DFT results

HfZrO4(110) (space group I4_1/a), 5.4 Å thick film | PBEsol | γ_surf: 1.77 J/m²
zinc blende InSb(110), 13.7 Å thick film | r2SCAN | conduction band minimum below the vacuum level: 3.94 eV [expt.: electron affinity 4.59 eV (single crystal, (110) face, photoelectric threshold minus gap)]
tetragonal HfO2 | PBE0@PBE | calculated E_g (direct): 7.276 eV [expt.: HfO2 (monoclinic, P21/c): smallest direct gap 5.61 eV (powder, 300 K, diffuse reflectance)]
Cs2NaScI6 (space group Fm-3m) | PBEsol | atomic volume: 41.6 Å³ per atom
monoclinic CoGe(100), 17.1 Å thick film | LDA (remark: doubtful: it includes the strain energy of another functional's geometry) | γ_surf: 2.17 J/m²
SnPb3Se2Te2(100) (space group C2/m), 14.4 Å thick film | vdW-DF-C09 | conduction band minimum below the vacuum level: 3.54 eV
C54 TiGe2(100) (space group Fddd), 3.8 Å thick film | optB88-vdW (remark: doubtful: it includes the strain energy of another functional's geometry) | γ_surf: 1.39 J/m²
SnSi2 (space group C2/m), As substituting for Sn (As(Sn)) (next to 1 Si and 3 Sn), doped with 12.5% arsenic | PBE | DOS within ~0.4 eV of E_F: 0.183 states/eV per atom
Ta3Ge2Si4(001) (space group C2), 20.0 Å thick film | PET-OMat-S (machine-learned potential) | γ_surf: 1.61 J/m²
In6GaAlN8 (space group P3m1), neutral missing N atom (V(N)) (site 1 of 4), 32-atom supercell, referenced to the pure elements | MACE-MPA-0+D3(BJ) (machine-learned potential) | formation energy: 1.98 eV
TiMoPt2Ni2 (space group Cm) | MACE-MPA-0 (machine-learned potential) | bulk modulus B_0: 231 GPa
ZrN (space group P63/mmc) | LDA | heat of formation: -2.15 eV atom⁻¹ [expt.: ZrN (Fm-3m): formation enthalpy -355.28 kJ/mol (298 K)]